DFT results

crystal  space group  theory  remark  result  experiment
orthorhombic Bi<sub>2</sub>Ca  Cmcm  vdW-DF3-opt2  -  average volume per atom 30.4 Å³ per atom  volume 30.82 Å³/atom (diffraction)
Ba3Gd2P4S16  Pbcn  PBE+D3  -  lattice parameter a 18.983 Å; length of lattice vector b 10.212 Å; lattice parameter c 12.570 Å  a = 19.127, b = 10.28, c = 12.648 Å (293 K, diffraction, on the paper's own axes)
monoclinic NiSO<sub>4</sub>·H<sub>2</sub>O  C2/c  r2SCANh  -  local spin moment on Ni 1.73 μ_B  -
AlC<sub>3</sub>Nb<sub>4</sub> MAX phase  -  LAK  -  bulk modulus B 219 GPa  -
rhombohedral Co<sub>3</sub>Lu  R-3m  r2SCAN  -  magnetic moment 1.07 Bohr magnetons per atom  -
hexagonal B<sub>2</sub>Hf  -  PBE0  -  average volume per atom 9.9 Å³ per atom  volume 9.90 Å³/atom (diffraction)
K2Cd(CN)4  Fd-3m  LDA  -  average volume per atom 22.0 Å³ per atom  volume 24.06 Å³/atom (diffraction)
huntite-type Al<sub>3</sub>B<sub>4</sub>O<sub>12</sub>Y  -  r2SCAN  -  elastic modulus C<sub>33</sub> 277 GPa; elastic modulus C<sub>44</sub> 76.4 GPa; elastic modulus C<sub>66</sub> 104 GPa  C33 270.9 GPa (295 K, ultrasonic pulse-echo), C44 74.9 GPa (295 K, ultrasonic pulse-echo)
Ti2SnC MAX phase  P63/mmc  AM05  -  bulk modulus B 149 GPa  bulk modulus 152 GPa (211 MAX phase, hexagonal, powder, 300 K, high-pressure synchrotron XRD in DAC)
C54-Si<sub>2</sub>Ti  -  r2SCAN+rVV10  -  lattice parameter a 4.769 Å; length of lattice vector b 8.210 Å; lattice parameter c 8.513 Å  a = 4.8, b = 8.268, c = 8.552 Å (diffraction, on the paper's own axes)
delafossite AgInO<sub>2</sub>  R-3m  revPBE+D3  -  average volume per atom 14.9 Å³ per atom  volume 14.63 Å³/atom (diffraction)
layered perovskite O<sub>4</sub>Sr<sub>2</sub>Ti  -  r2SCAN+D4  -  calculated min. direct gap 2.60 eV  -
beta-FeO<sub>4</sub>S  -  r2SCAN+D4  in its own antiferromagnetic order  magnetic moment 0.00 Bohr magnetons per atom  -
A15 AuZr<sub>3</sub>  -  MACE-MPA-0 (a learned potential that was trained on PBE), at its own relaxed structure and not DFT's  -  formation energy -0.35 eV per atom  -
YbP  Fm-3m  B3LYP  -  local spin moment on Yb 0.92 μ_B  ordered moment 0.79 μB (for Yb)
hexagonal B<sub>2</sub>Ti  -  revPBE+D3  -  G (polycrystalline average) 289 GPa; isotropic Young's modulus 642 GPa; ν (polycrystalline) 0.111; elastic modulus C<sub>11</sub> 710 GPa; elastic modulus C<sub>12</sub> 65.3 GPa; elastic modulus C<sub>13</sub> 114 GPa  shear modulus 259 GPa (ceramic, extrapolated to zero porosity), Young's modulus 551 GPa (hexagonal, ceramic, hot pressed), Poisson's ratio 0.11 (298 K), C11 690 GPa (hexagonal, single crystal, 298 K), C12 49 GPa (by resonant ultrasound spectroscopy, on a single crystal), C13 95.25 GPa (single crystal, 300 K)
polydymite (Ni<sub>3</sub>S<sub>4</sub>)  -  rev-vdW-DF2  -  magnetic moment 0.00 Bohr magnetons per atom  -
monoclinic AuSe  C2/m  r2SCAN-L  -  average volume per atom 25.6 Å³ per atom  volume 23.02 Å³/atom (diffraction)
B20 FeGe  P213  HSEsol  -  average volume per atom 13.3 Å³ per atom  volume 12.89 Å³/atom (diffraction)
hexagonal AsBrHg<sub>3</sub>S<sub>4</sub>  P6<sub>3</sub>mc  BLYP  it relaxed far from the starting structure  average volume per atom 56.5 Å³ per atom  -
orthorhombic PRe<sub>2</sub>  Pnma  B3LYP  -  G (polycrystalline average) 183 GPa; isotropic Young's modulus 454 GPa; ν (polycrystalline) 0.240; elastic modulus C<sub>11</sub> 638 GPa; elastic modulus C<sub>12</sub> 189 GPa; elastic modulus C<sub>13</sub> 182 GPa  -
hcp Gd  P6<sub>3</sub>/mmc  optB88-vdW  in its own antiferromagnetic order  magnetic moment 0.00 Bohr magnetons per atom  saturation moment per atom 7.63 μB (0 K)
rock-salt NbC  Fm-3m  revPBE  the same as without the splitting, since it is a metal in revPBE  ω<sub>max</sub>(Γ) with LO-TO splitting 508 cm-1  -
tetragonal PdSn<sub>2</sub>  I4<sub>1</sub>/acd  LAK  -  lattice parameter a 6.700 Å; lattice parameter c 25.134 Å  a = 6.491, c = 24.353 Å (diffraction)